Calculated properties

Crystal  Space group  Functional  Volume [Å³ per atom]  expt.
rhombohedral NbSrO₃  R3̄c, No. 167  AM05  13.0  NbSrO3 (Pnma): volume = 13.07 Å³/atom (diffraction)